Crystal  Space group  System  observed  Method  Calculated energy band gap [eV]
zinc-blende GaN  F-43m  -  band gap 3.3 eV (zincblende, 0 K)  HSE06@PBE  3.04
WTe2  R3m  sheet, 2 layers  WTe2 (1T'): band gap 0.06 eV (monolayer, film, epitaxial, approximate, spin-orbit gap, STS and ARPES)  PBE0@PBE  2.11
Mg2Zn5CdO8  Pm  -  -  HSE06@PBE  2.66
ordered Ga0.4Al0.6Sb  Cm  -  -  HSE06@PBE  1.19
Ru2GeSi  P21  (100) surface, 14.4 Å film  bulk RuSi0.5Ge0.5 (alloy, P213): band gap 0.2 eV (electrical transport)  DFT (LDA)  0.00
GaAlPSb  P3m1  -  -  PBEsol+D3(BJ)  0.00
Ag-Cu-Sn compound Ag3CuSn2  Immm  -  -  DFT (PBE)  0.00
Ta3NbN4O4  P1  -  -  DFT (PBEsol)  1.73